Calculated properties

Cs2CuInBr6 (space group I4/mmm), (110) in-plane biaxial strain of +0.75% | DFT (PBE) | mean electron effective mass: 1.09 m_e
VTiO4 (space group Cmmm), in the GeTiO4 lattice | hybrid DFT (HSE06) | net magnetic moment: 0.2 μB/atom
CuZnO2 (space group P-4m2) | LAK | density of states within about 0.2 eV of the Fermi level: 0.378 states/eV per atom | mean Fermi velocity: 2.404 10⁵ m/s | spin polarisation near the Fermi level: -98.77 % | largest spin moment on one atom: 0.622 μB
MgZnO2 (space group Pmn21) | DFT (PBEsol) | lattice constant a: 3.269 Å | lattice constant b: 5.607 Å | lattice constant c: 5.175 Å | density: 4.260 g/cm³ | mean distance to the nearest neighbour: 1.970 Å | shortest distance from Zn to its first shell of neighbours: 1.972 Å
PtAu (space group P-6m2) | DFT (PBE) | longitudinal speed of sound in a polycrystal: 3.593 km/s | transverse speed of sound in a polycrystal: 1.554 km/s | elastic Debye temperature: 203.8 K
ZrSiC2 (space group P3m1) | DFT (PBE) | computed band gap: 1.1 eV
YInN2 (space group R-3m) | PET-OMat-S (machine-learned potential) (remark: without LO-TO splitting) | highest zone-center phonon frequency: 558 cm-1
Ga (space group Cmce), -4.5% biaxial strain in the (001) plane | BLYP | volume: 22 Å³/atom; vs experiment: unstrained Ga (Cmce): volume 19.47 Å³/atom (diffraction)
SnGe2SiO8 (space group P3) | DFT (PBEsol) | formation energy: -1.9 eV/atom
HfZrN2 (space group C2) | DFT (PBEsol) | formation energy: -2.0 eV/atom
spinel Zr3N4 | DFT (PBEsol) | volume: 13 Å³/atom; vs experiment: Zr3N4 (I-43d): volume 10.94 Å³/atom (diffraction)
PbCdSSe (space group P63mc) | rev-vdW-DF2 | mean electron effective mass: 0.29 m_e
Ti2Si3C5 (space group P3m1), uniaxially strained by +0.5% along [0001] | DFT (r2SCAN) | mean electronic relative permittivity: 10.36 | long-wavelength refractive index (mean over directions): 3.219
BN, atomically thin sheet, biaxial in-plane strain ε = +1.5% | Tersoff (force field) | lowest optical phonon at the zone centre (negative if imaginary): 891.1 cm⁻¹
Cs4CdPb3Br12 (space group Im-3m) | DFT (r2SCAN) | volume: 40 Å³/atom
PbTiNAs (space group P3m1) | DFT (r2SCAN) | density of states within about 0.2 eV of the Fermi level: 0.416 states/eV per atom | mean Fermi velocity: 7.577 10⁵ m/s
GaAl2As2P (space group Cm) | PET-OMAD-S (machine-learned potential) | volume: 22 Å³/atom
ScInN2 (space group P4/mmm) | DFT (r2SCAN) (remark: without LO-TO splitting) | highest zone-center phonon frequency: 526 cm-1
YSc3O6 (space group R3), uniaxially strained by +1.6% along [0001] | DFT (PBEsol) | energy relative to the unstrained cell: 1.376 meV/atom | uniaxial stress, positive in tension: 2.499 GPa
BaHg2SnO5 (space group P3m1) | r2SCAN+D3(BJ) (remark: doubtful) | density of states within about 0.2 eV of the Fermi level: 0.067 states/eV per atom
face-centered cubic Pd | DFT (PBEsol) | volume: 15 Å³/atom; vs experiment: volume 14.75 Å³/atom (diffraction)
WZ InP | WC | volume: 25 Å³/atom; vs experiment: InP (F-43m): volume 25.03 Å³/atom (diffraction)
Cs4SnS4 (space group P-43m) | DFT (PBE) (remark: doubtful) | hole mass (harmonic mean over directions): 2.555 m_e
Si9Ge3N16 (space group P1) | PET-OMat-S (machine-learned potential) (remark: without LO-TO splitting) | highest zone-center phonon frequency: 997 cm-1